| compound | symmetry | system | theory | remark | result | experiment |
|---|---|---|---|---|---|---|
| MnCoNiSi | F-43m | - | DFT (PBE) | - | lowest optical phonon at the zone centre (negative if imaginary) 195.2 cm⁻¹ | - |
| MgZnO2 | Pm | -2.25% biaxial strain in the (001) plane | rigid-ion Morse (force field) | - | energy relative to the unstrained cell 4.731 meV/atom; mean in-plane stress, positive in tension -2.755 GPa | - |
| CdSnO2 | Imma | - | r2SCAN+rVV10 | doubtful | electron effective mass 0.80 m_e | - |
| NiTe | P6_3/mmc | in the TiTe lattice | DFT (PBEsol) | doubtful | density of states within about 0.2 eV of the Fermi level 1.039 states/eV per atom; mean Fermi velocity 3.425 10⁵ m/s | - |
| 4H-CSi | P6_3mc | +1% (0001) biaxial strain | DFT (PBE) | - | strain normal to the (0001) plane -0.184 % | - |
| Cl2NbS2 | C2/m | under uniaxial strain of -1.2% in the [001] direction | DFT (PBE) | - | theoretical band gap 1.35 eV | unstrained Cl2NbS2 (C2/m): band gap 1.89 eV (single crystal, 298 K, indirect, optical absorption) |
| CsCl-type AlRu | - | +2% (111) biaxial strain | DFT (r2SCAN) | - | volume 13.6 Å³/atom | unstrained AlRu (Pm-3m): volume 13.39 Å³/atom (diffraction) |
| MgO3Zn2 | P6_3mc | in the CdZn2O3 lattice | DFT (LDA) | - | theoretical band gap 1.05 eV | MgO3Zn2 (alloy, P63mc): band gap 3.99 eV (film, optical transmission) |
| InGa4AlP6 | R3 | +2% biaxial strain in the (0001) plane | DFT (PBEsol) | doubtful | static dielectric constant 12.8 | - |
| Cu3NaO2 | R-3m | at a pressure of 5 GPa | DFT (PBEsol) | - | change in volume -5.561 % | - |
| defect chalcopyrite CdGa2S4 | I-4 | under uniaxial strain of +3% in the [100] direction | rev-vdW-DF2 | - | theoretical band gap 2.02 eV | unstrained CdGa2S4 (I-4): band gap 3.44 eV |
| CrMoO6 | Amm2 | -0.75% (001) biaxial strain | hybrid DFT (HSE06) | - | theoretical smallest direct gap 3.395 eV | - |
| C2Ti3 MXene | P6_3/mmc | - | DFT (r2SCAN) | - | volume 12.3 Å³/atom | - |
| C2InNb | P6_3mc | - | PBE0 | - | theoretical smallest direct gap 2.615 eV | - |
| Zr3Si3N8 | Pm | - | HSE06@PBE | - | theoretical band gap 3.28 eV | - |
| Mo2SSe3 | - | sheet | PBE+rVV10L | doubtful | electron affinity 3.71 eV | - |
| L10 PdZn | - | - | DFT (PBEsol) | - | volume 13.7 Å³/atom | volume 14.06 Å³/atom (diffraction) |
| Pb2BiTaO6 | P4/mmm | - | DFT (PBEsol) | - | density of states within about 0.2 eV of the Fermi level 0.171 states/eV per atom | - |
| O8Ti3Zr | Cmmm | -0.8% (010) biaxial strain | DFT (PBE) | - | hole mass (harmonic mean over directions) 2.817 m_e; energy relative to the unstrained cell 2.872 meV/atom; mean in-plane stress, positive in tension -4.785 GPa | - |
| Fe2Mn3Ni5 | P4/mmm | -0.75% (001) biaxial strain | DFT (PBE) | - | lattice constant a 2.954 Å; lattice constant c 13.77 Å; density 7.878 g/cm³; mean distance to the nearest neighbour 2.494 Å; shortest distance from Ni to its first shell of neighbours 2.450 Å; longest distance from Ni to its first shell of neighbours 2.954 Å | - |
| Sr2TiHfO6 | Amm2 | -2% biaxial strain in the (001) plane | DFT (PBE) | - | longest distance from Sr to its first shell of neighbours 3.250 Å; strain normal to the (001) plane 1.551 % | - |
| A15 HgTi3 | - | - | LAK | doubtful: the average over energy may be far from the value at the Fermi level itself, and can even change the other way | density of states within about 0.2 eV of the Fermi level 0.765 states/eV per atom | - |
| Al2AsGaP2 | Imm2 | - | DFT (PBEsol) | - | formation energy -0.47 eV/atom | - |
| half-Heusler CoSbTi | - | -1% (111) biaxial strain | DFT (PBE) | - | volume 17.0 Å³/atom | - |
| cubic Br3PbRb | - | - | DFT (r2SCAN) | - | volume 41.4 Å³/atom | - |
| Pb2ZnF6 | I4/mmm | - | SevenNet-0 (machine-learned potential) | - | volume 14.6 Å³/atom | - |
| BaSrHf2O6 | P4/mmm | at 12 GPa | DFT (PBE) | - | theoretical band gap 3.75 eV | - |
| In2NP | P3m1 | - | DFT (r2SCAN) | - | formation energy -0.05 eV/atom | - |
| AlInN2 | R-3m | - | DFT (PBE) | - | density 6.578 g/cm³; mean distance to the nearest neighbour 2.158 Å; lattice constant a 3.103 Å; lattice constant c 15.42 Å; mean distance from the In site to its 6 nearest neighbours 2.313 Å | - |
| S2SnTaTe2 | P-6m2 | - | DFT (PBE) | - | density of states within about 0.2 eV of the Fermi level 0.535 states/eV per atom | - |
| C2SiTi | R3m | +0.75% (0001) biaxial strain | DFT (PBEsol) | - | lowest optical phonon at the zone centre (negative if imaginary) 168.9 cm⁻¹ | - |
| CoFeNi2 | Pmm2 | +2.4% (010) biaxial strain | DFT (PBEsol) | - | volume 10.8 Å³/atom | - |